Formula, Space group, Case, Functional, Calculated electronic band gap [eV], lab value
Mg2CoAg, "P4/mmm, no. 123", -, SCAN+rVV10, 0.00, -
ZnHg2SSe2, "Cmc21, no. 36", keeping the CdHg2SSe2 lattice, HSE, 0.59, -
SiAsN, "P213, no. 198", -, rev-vdW-DF2, 0.92, -
BaYF5, "P4/mmm, no. 123", "biaxial ε∥ = -2.25%, (001) plane", r²SCAN, 7.31, -
rock salt ZrN, "Fm-3m, no. 225", "biaxial ε∥ = +1.6%, (110) plane", HSE, 0.00, "unstrained ZrN (NaCl type, Fm-3m): band gap 0 eV (a metal, no gap)"
AgMnO2, "P2/c, no. 13", keeping the NaMnO2 lattice, GGA-PBEsol, 0.43, "unstrained AgMnO2 (C2/m): band gap 1.43 eV (powder, indirect optical transition)"
Y6O, "P-31m, no. 162", -, HSE12, 0.00, -
Pb3Sn2Se4Te, "R3m, no. 160", "[0001], [1-100] shear strain component = +2.25%", HISS, 0.60, -
Nb2Ru4Mo3, P-3m1, -, GGA-PBEsol, 0.00, -
Ga2SiTe, "I-42d, no. 122", -, DD-RSH-CAM, 1.40, -
HfPd3Au2, "Cmmm, no. 65", -, optB86b-vdW, 0.00, -
InGa5Sb6, P3m1, -, HSE, 0.41, -